{"compound": "monoclinic BiTaOF6", "space_group": "No. 4", "method": "HSE06, on the structure from r²SCAN, of the electrons alone, at long wavelengths", "birefringence at the HSE06 level": 0.174, "HSE06 refractive index": 1.643}
{"compound": "AgGe2SbTe4", "space_group": "Cmmm", "method": "r²SCAN+rVV10", "calculated density [g/cm3]": 6.80, "E_coh [eV/atom]": 3.07, "DOS(E_F) [per eV per atom]": 0.05}
{"compound": "Cs2I5Br", "space_group": "Cm", "method": "G₀W₀@r²SCAN (with r²SCAN's spin-orbit coupling added)", "computed min. direct gap (G0W0, incl. SOC) [eV]": 3.11, "computed direct QP gap minus fundamental QP gap (G_0W_0, SOC included) [eV]": 0.02}
{"compound": "AgF", "space_group": "Fm-3m", "system": "temperature: 300", "method": "PET-MAD, anharmonic (SCPH), at 300 K (on a structure that the potential relaxed and DFT didn't)", "volume at 300 K from SCPH with a machine-learned potential [Å3/atom]": 14.97, "lab value": "volume = 14.89 Å³/atom (diffraction)"}
{"compound": "monoclinic MoO3·H2O", "space_group": "No. 9", "method": "r²SCAN+rVV10", "remark": "without LO-TO splitting", "highest phonon wavenumber at q = 0 (without LO–TO splitting) [1/cm]": 3419}
{"compound": "cubic LiCaF3", "space_group": "No. 221", "method": "DD-r²SCANH", "computed bandgap [eV]": 12.44}
{"compound": "orthorhombic CaCuIn2", "space_group": "No. 63", "method": "linear response in PBEsol", "dimensionless e-ph coupling constant": 0.25}
{"compound": "TlC2O2", "space_group": "C2/m", "method": "r2SCAN", "heat of formation [eV/atom]": -0.66}
{"compound": "tetragonal PbAc2Th2O6", "space_group": "No. 139", "system": "wavelength: 633, thickness: 200", "method": "PBEsol, for the best-conducting or the mean polarisation", "E_pl of the lowest plasmon mode (best-conducting or average polarization) [eV]": 1.52}
{"compound": "V3RhH", "space_group": "P42/mmc", "method": "LDA", "net magnetization [Bohr magnetons per atom]": 0.00}
{"compound": "trigonal NaBaCu2Sb2", "space_group": "No. 164", "method": "r2SCAN", "calculated density [g/cm3]": 5.56, "energy relative to competing phases [meV atom⁻¹]": 48, "E_coh [eV/atom]": 3.19, "DOS(E_F) [per eV per atom]": 0.34}
{"compound": "LaTh2", "space_group": "P-3m1", "method": "isotropic Eliashberg theory in PBEsol", "superconducting transition temperature from isotropic Eliashberg theory [K]": 6.3}
{"compound": "rhombohedral TiRuRhIn", "space_group": "No. 166", "method": "r2SCAN", "calculated density [g/cm3]": 9.91, "E_coh [eV/atom]": 5.37, "DOS(E_F) [per eV per atom]": 0.125}
{"compound": "trigonal BaGaSnH", "space_group": "No. 156", "method": "r²SCAN+rVV10", "computed direct gap E_g^dir [eV]": 0.62}
{"compound": "tetragonal BaAuSbF", "space_group": "No. 129", "method": "the learned potential PET-MAD, at its own relaxed structure and not DFT's", "volume V after geometry optimisation with a machine-learned force field [Å3/atom]": 23.89, "formation energy ΔE_f with structures relaxed and evaluated by a machine-learned interatomic potential [eV/atom]": -1.925, "ML-potential decomposition energy (negative if stable, all structures relaxed with the same potential) [meV atom⁻¹]": 79}
{"compound": "hexagonal W2XeS4", "space_group": "No. 187", "method": "r²SCAN+rVV10", "net magnetization [Bohr magnetons per atom]": 0.00}
{"compound": "tetragonal LiNi3Al4", "space_group": "No. 123", "method": "phonons alone in r²SCAN, at 300 K", "electronic mean free path ℓ at T = 300 K calculated with r²SCAN [nm]": 12.5}
{"compound": "cubic Ca2Sn", "space_group": "Fm-3m", "method": "r2SCAN", "volume per atom [Å3/atom]": 35.8}
{"compound": "cubic rubidium silicofluoride", "space_group": "No. 225", "method": "r²SCAN+rVV10", "pressure coefficient of the mean refractive index [10⁻³ per GPa]": 12.51, "stress-optical constant C_max [per TPa]": 2.39, "largest longitudinal-mode acousto-optic figure of merit [10⁻¹⁵ s³/kg]": 3.70, "largest Brillouin scattering figure of merit n⁷p²/ρv [10⁻⁹ m² s/kg]": 53.0}
{"compound": "Pd2AuH2", "space_group": "Imm2", "method": "r2SCAN", "calculated density [g/cm3]": 12.46, "energy relative to competing phases [meV atom⁻¹]": 52, "E_coh [eV/atom]": 3.31, "DOS(E_F) [per eV per atom]": 0.226}
{"compound": "monoclinic KSbP2Se6", "space_group": "No. 4", "method": "r²SCAN+rVV10", "heat of formation [eV/atom]": -0.44}
{"compound": "tetragonal Cd2GeS4", "space_group": "No. 121", "method": "r²SCAN+rVV10", "net magnetization [Bohr magnetons per atom]": 0.00}
{"compound": "hexagonal Sc4N3S", "space_group": "No. 194", "method": "r2SCAN", "heat of formation [eV/atom]": -2.15}
{"compound": "rhombohedral In2TeSe2", "space_group": "No. 160", "method": "HSE06", "computed direct gap E_g^dir [eV]": 0.36}